1. ZrSnO₄ in P2/c, monoclinic, temperature: 300: r2SCAN meta-GGA maximum directional lattice thermal conductivity at room temperature from the Boltzmann transport equation with r2SCAN 14.40 W/m-K, directionally averaged lattice thermal conductivity κl at room temperature for a monoisotopic composition (Peierls–Boltzmann equation, r2SCAN) 12.96 W/m-K, 4-phonon to total scattering rate ratio for heat-carrying modes (phonon BTE, r2SCAN, 300 K) 2.8 %, cutoff MFP giving half of the total lattice thermal conductivity at room temperature by the BTE with the r2SCAN meta-GGA 50.1 nm, lattice thermal conductivity κa at room temperature from r2SCAN BTE calculations 14.27 W/m-K, b-axis lattice thermal conductivity at room temperature from the Boltzmann transport equation with r2SCAN 10.25 W/m-K
2. AlSbO₄ in P4̄2₁m, tetragonal, gap: G0W0, wavelength: 589, thickness: 500: r2SCAN with independent particles and G0W0's gap, at long wavelengths independent-particle refractive index in the long-wavelength limit 1.83, independent-particle birefringence Δn in the long-wavelength limit 0.076
3. (112̄0)-oriented GaAlGeSiAs₂ surface in P6₃mc, hexagonal: r2SCAN+rVV10 surface energy γ 1.07 J/m2
4. Er₂Mo₂O₇ in P1, triclinic: r2SCAN+U mean atomic volume 12.3 Å³ per atom
5. AgCl in P6₃/mmc, hexagonal: r2SCAN, harmonic r2SCAN wavenumber of the lowest Γ-point optical phonon (negative when imaginary) 52 cm^-1, r2SCAN wavenumber of the highest optical mode at Γ excluding the non-analytical term 191 cm^-1, r2SCAN minimum phonon frequency ω_min over cell-doubling modes (< 0 if imaginary) 28 cm^-1, largest imaginary phonon frequency (r2SCAN, given as negative, 0 if none) 0 cm^-1, maximum phonon frequency (r2SCAN) 198 cm^-1, r²SCAN mean phonon frequency 98 cm^-1 [expt.: AgCl (Fm-3m): highest zone-centre phonon 105 cm⁻¹ (290 K, far-infrared reflection)]
6. MgAl2SiP4 in Pmc21: r2SCAN+rVV10 volumetric mass density 2.32 g cm⁻³, energy above the lowest-energy combination of other phases 7 meV/atom, energy of cohesion 4.15 eV/atom
7. AlSi3C3N in Pmn21: HSE06 hybrid DFT calculated VBM–CBM gap 3.64 eV
8. (011̄5)-oriented TlPb₂BiSe₄ surface in R3̄m, rhombohedral: r2SCAN+rVV10 surface energy γ 0.43 J/m2
9. KBaHfNbO₆ in F4̄3m, cubic: r2SCAN meta-GGA modulus of rigidity 113 GPa, Young's modulus 281 GPa
10. RuGa₂ in Fddd, orthorhombic, temperature: 300, grain: 50: Boltzmann equation in PET-MAD, on a structure that the potential relaxed and DFT didn't average lattice thermal conductivity at room temperature for a grain size of 50 nm (BTE, machine-learning potential) 4.13 W/m-K
11. Ba₄LaO₅ in I4, tetragonal: r2SCAN meta-GGA product λ⟨ω²⟩ of EPC constant and mean square phonon frequency in r2SCAN, with any SOC correction 199 meV², r2SCAN logarithmically averaged phonon energy ħω_log, with the spin-orbit coupling correction if any 19.4 meV
12. Na4PtIn in P63/mmc: r2SCAN meta-GGA magnetic moment per atom 0.00 Bohr magnetons per atom
13. WMoS4 in Pmmn: HSE06 hybrid DFT calculated lowest direct bandgap 2.15 eV [expt.: Mo0.5W0.5S2 (alloy, 2H, P63/mmc): smallest direct gap 1.94 eV (80 K, reflectance spectroscopy)]
14. Cu₃TaTe₄ in P4̄2m, tetragonal: r2SCANh formation energy per atom -0.31 eV/atom
15. HfTiN₂ in I4₁/amd, tetragonal: DFT (PBEsol) mean atomic volume 10.5 Å³ per atom
16. Mg2CrTi2O8 in P21/c: Meep, on r2SCAN+U with the gap of HSE06 wire-grid extinction ratio (ER) at λ = 193 nm 36.5 dB, transmission of the wire grid at 193 nm 27 %